## Ba2SrS3(001) (Immm), 13.2 Å thick film
HSEsol+SOC results
ionization energy: 4.34 eV

## alpha-zirconium(II) iodide (P21/m), two-dimensional structure, 4-layer stack
HSE06+D3 results
ionization energy: 4.30 eV

## ordered CdSe0.8Te0.2(100) (I-4), 9.7 Å thick film
GAM results
ionization energy: 5.31 eV

## BaAl2S4, (100) film, about 8 Å thick (on the ordered crystal's own axes), with Se for the outermost S
HISS results
ionization energy: 7.17 eV

## ordered Cd0.5Hg0.5Te, two-dimensional structure
HSE results
ionization energy: 6.00 eV

## NbS2F2 (P-1), two-dimensional structure, 2-layer stack
DFT-LDA results
ionization energy: 5.66 eV

## scheelite-type lithium scandium tetrafluoride(001), 12.5 Å thick film
DFT-LDA results
ionization energy: 9.36 eV

## SiGeO4 (Cmmm), (010) surface, 6.1 Å film
PBEsol+D3(BJ) results
ionization energy: 8.01 eV

## SrTiO3 (R-3), (10-11) surface, 8.9 Å film
GGA-PBEsol results
ionization energy: 4.68 eV
measured: SrTiO3 (cubic perovskite, Pm-3m): ionisation energy = 7.5 eV ((001) face, photoelectron spectroscopy)

## NaAlP2Se6, two-dimensional structure
HSE results
ionization energy: 6.82 eV

## CaHgBr2(11-20) (R-3m), 6.2 Å thick film
r²SCAN results
ionization energy: 5.64 eV

## KSmPdO3 (C2/m), (100) surface, 6.3 Å film
r²SCAN results
remark: doubtful: the cell isn't fully relaxed
ionization energy: 3.24 eV

## K2AgVCl6(10-10) (P-3m1), 5.9 Å thick film
r²SCAN results
ionization energy: 5.31 eV

## La4Bi2AsN2(010) (C2/m), 8.3 Å thick film
r²SCAN results
ionization energy: 2.89 eV

## NaPSe3(110) (C2/m), 12.0 Å thick film
TASK results
ionization energy: 5.81 eV

## K2CuVS4 (Fddd), (100) surface, 4.0 Å film
GGA-PBEsol results
ionization energy: 3.78 eV

## AgBSe2, two-dimensional structure
r²SCAN results
ionization energy: 5.75 eV

## HgZn2S3(11-20) (P3m1), 9.7 Å thick film
TM results
ionization energy: 5.82 eV

## LiO3 (Imm2), (100) surface, 5.4 Å film
HSE results
ionization energy: 6.38 eV

## FrInO2(110) (I-42d), 20.2 Å thick film
MS-PBEl results
remark: doubtful: the cell may not be fully relaxed
ionization energy: 4.33 eV

## Cs2PoI6(111) (Fm-3m), 13.5 Å thick film
TM results
ionization energy: 5.79 eV

## Li2TlCl3(010) (Immm), 12.8 Å thick film
r2SCAN+SOC results
ionization energy: 6.63 eV

## AgCuIn2S4(100) (I-42m), 8.5 Å thick film
vdW-DF3-opt2 results
ionization energy: 5.99 eV

## ordered PtS1.5Se0.5, tellurium substitutional on sulfur (site 1 of 3) in a sheet, Te doping level: 16.7%
HSEsol results
remark: doubtful
ionization energy: 5.96 eV